Computed values

We ran HSE06 hybrid DFT on La2MgSiN4 (space group P21/m) and found that its calculated energy gap is 1.8 eV. When Mg₆ScHf₅N₁₂ (space group P2/m) is calculated with r2SCAN meta-GGA, the calculated energy gap is 0.0 eV. We ran HSE06 hybrid DFT on monoclinic Cu₂GeS₃ and found that its calculated energy gap is 1.2 eV. Experiment gives it a band gap of 1.59 eV (exciton photoluminescence). We ran HSE06 hybrid DFT on SnIr₂Te₂S (space group Pc) and found that its calculated energy gap is 1.0 eV. When K2Cu2TiS4 (space group P42/mcm) is calculated with HSE06 hybrid DFT, the calculated energy gap is 2.6 eV. As measured, it has a band gap of 2.04 eV (optical absorption). We ran HSE06 hybrid DFT on Na₆LiAl₃Ge₂O₁₂ (space group P1) and found that its calculated energy gap is 4.6 eV. When Cu (space group Fm-3m) is calculated with r2SCAN meta-GGA, the calculated energy gap is 0.0 eV. As measured, Cu (Fm-3m) has a band gap of 0 eV (a metal, no gap). When PdSnS (space group Pca2₁) is calculated with HSE06 hybrid DFT, the calculated energy gap is 0.4 eV. When antiperovskite Ni₃ZnC is calculated with HSE06 hybrid DFT, the calculated energy gap is 0.0 eV. When Nb₃Mo₂Si₃C (space group P6₃/mcm) is calculated with r2SCAN meta-GGA, the calculated energy gap is 0.0 eV. We ran HSE06 hybrid DFT on Mg5RuTe36O78 (space group P3) and found that its calculated energy gap is 2.1 eV. When Ga₁₅PbSnSb₁₅ (space group R3m) is calculated with HSE06 hybrid DFT, the calculated energy gap is 0.6 eV.